Simulation summary

ScNbO₄ in I4̄m2; DFT-PBEsol; theoretical minimum vertical band gap: 2.339 eV [lab value: ScNbO4 (monoclinic wolframite-type, P2/c): band gap = 4.8 eV (powder, UV-vis diffuse reflectance)]